Calculated properties

Q: What does HSE06 give for SrAuO2 in C2/m?
A: The theoretical minimum direct band gap is 2.92 eV.

Measurements on Sr5Ta4O15 (P-3m1) find a band gap of 4.75 eV (powder).
Q: What does HSE06 give for Sr5Ta4O15 in P-3m1?
A: The theoretical minimum direct band gap is 4.61 eV, the density is 7.27 g cm⁻³ and the energy relative to competing phases is 15 meV atom⁻¹.

Task: estimate the HSE06+D3 result for Bi3SbSe6 in R3m.
Answer: theoretical minimum direct band gap 0.44 eV, density 7.55 g cm⁻³ and energy relative to competing phases 7 meV atom⁻¹

Task: estimate the HSE06 result for Ca2ZrO4 in Pbam.
Answer: theoretical minimum direct band gap 5.51 eV, theoretical fundamental gap including spin–orbit effects 5.51 eV, density 4.22 g cm⁻³ and energy relative to competing phases -8 meV atom⁻¹